Simulation summary

[PBEsol] SrRuTeO6 in P312, at a pressure of 10 GPa (remark: without LO-TO splitting): highest-frequency Γ mode without LO–TO splitting = 703 1/cm
[PBEsol] LiGaSSe in I2_12_12_1, -3% equibiaxial strain in (010), other strain components zero (remark: without LO-TO splitting): highest-frequency Γ mode without LO–TO splitting = 434 1/cm
[PET-OMAD-S+D3(BJ) (machine-learned potential)] Hf2SnSSe5 in P3m1 (remark: without LO-TO splitting): highest-frequency Γ mode without LO–TO splitting = 294 1/cm
[PET-MAD-S 1.6 (machine-learned potential)] Zr3Ir2RhAl3 in P-62m (remark: without LO-TO splitting): highest-frequency Γ mode without LO–TO splitting = 323 1/cm
[EAM (force field)] Pd4PtAg4 in I4/mmm, uniaxial strain ε = -1% along [001] (remark: without LO-TO splitting): highest-frequency Γ mode without LO–TO splitting = 178 1/cm
[MACE-MPA-0 (machine-learned potential)] Gd2Si2O7 in C2/m (remark: without LO-TO splitting): highest-frequency Γ mode without LO–TO splitting = 1020 1/cm
[MACE-MPA-0 (machine-learned potential)] MgAlIn2 in I-4m2, (001) biaxial strain, ε = +3% (remark: without LO-TO splitting): highest-frequency Γ mode without LO–TO splitting = 177 1/cm
[HSE06] PtAu2Cu in Cmmm (remark: without LO-TO splitting): highest-frequency Γ mode without LO–TO splitting = 192 1/cm
[Stillinger-Weber (force field)] Cd5Zn3Se4Te4 in R3m (remark: without LO-TO splitting): highest-frequency Γ mode without LO–TO splitting = 300 1/cm
[r2SCAN] In3GaAlN5 in R3m (remark: without LO-TO splitting): highest-frequency Γ mode without LO–TO splitting = 779 1/cm
[PBEsol] Ba2AgCu in P4/mmm (remark: without LO-TO splitting): highest-frequency Γ mode without LO–TO splitting = 99 1/cm
[HSE06] BaSrZnAs2 in Cmc21 (remark: without LO-TO splitting): highest-frequency Γ mode without LO–TO splitting = 188 1/cm
[HSE06+D3] BiSeBr in P21/m (remark: without LO-TO splitting): highest-frequency Γ mode without LO–TO splitting = 186 1/cm; vs expt.: BiSeBr (Pnma): highest zone-centre phonon 180 cm⁻¹ (film, Raman)
[HSE06] Ag2Ga2S3Te in C2, (010) biaxial strain, ε = +0.75% (remark: without LO-TO splitting): highest-frequency Γ mode without LO–TO splitting = 342 1/cm
[PBEsol] Cd2Sn3O8 in C2/m, at a pressure of 6 GPa (remark: without LO-TO splitting): highest-frequency Γ mode without LO–TO splitting = 654 1/cm
[MACE-MPA-0+D3(BJ) (machine-learned potential)] MgTe in R-3m, +1% equibiaxial strain in (0001), other strain components zero (remark: without LO-TO splitting): highest-frequency Γ mode without LO–TO splitting = 247 1/cm
[HISS] ZrP2 in P6/mmm (remark: without LO-TO splitting): highest-frequency Γ mode without LO–TO splitting = 289 1/cm
[HSE06] YNi2In4 in I4/mmm (remark: without LO-TO splitting): highest-frequency Γ mode without LO–TO splitting = 206 1/cm
[HSE06+D3] LiYCl4 in C2/m (remark: without LO-TO splitting): highest-frequency Γ mode without LO–TO splitting = 309 1/cm
[SevenNet-l3i5 (machine-learned potential)] LaYS2 in R-3m (remark: without LO-TO splitting): highest-frequency Γ mode without LO–TO splitting = 277 1/cm
[PBEsol] Zr3Pt2LiZn3 in P-62m (remark: without LO-TO splitting): highest-frequency Γ mode without LO–TO splitting = 439 1/cm
[PBEsol] Ga3B4P7 in I-4m2, (100) biaxial strain, ε = -1% (remark: without LO-TO splitting): highest-frequency Γ mode without LO–TO splitting = 712 1/cm
[HSE06+D3(BJ)] BiRhI6 in C2 (remark: without LO-TO splitting): highest-frequency Γ mode without LO–TO splitting = 215 1/cm
[rVV10] BiSbAlS4Br in Cm, (001) biaxial strain, ε = -2.4% (remark: without LO-TO splitting): highest-frequency Γ mode without LO–TO splitting = 326 1/cm
[r2SCAN] Pb3MgS3Se in R3m (remark: without LO-TO splitting): highest-frequency Γ mode without LO–TO splitting = 274 1/cm
[GFN1-xTB (tight binding)] SnGeSi6 in P-42m, (001) biaxial strain, ε = -2.4% (remark: without LO-TO splitting): highest-frequency Γ mode without LO–TO splitting = 462 1/cm
[SevenNet-l3i5 (machine-learned potential)] Cr2Ta2C3 in C2/m, (010) biaxial strain, ε = +3% (remark: without LO-TO splitting): highest-frequency Γ mode without LO–TO splitting = 630 1/cm
[SOGGA11] MgSe in F-43m, with the lattice vectors of MgPo (remark: without LO-TO splitting): highest-frequency Γ mode without LO–TO splitting = 140 1/cm
[PBEsol] Sc3Pt2Al in Immm (remark: without LO-TO splitting): highest-frequency Γ mode without LO–TO splitting = 363 1/cm
[PBEsol] RbTaO3 in Pm-3m (remark: without LO-TO splitting): highest-frequency Γ mode without LO–TO splitting = 487 1/cm
[r2SCAN] Ir2Si in P-62m, on the lattice of Pt2Si (remark: without LO-TO splitting): highest-frequency Γ mode without LO–TO splitting = 377 1/cm
[rVV10] HSF in P2_12_12_1 (remark: doubtful: it relaxed to a cell whose proportions differ from the given one's by over 8%; without LO-TO splitting): highest-frequency Γ mode without LO–TO splitting = 2539 1/cm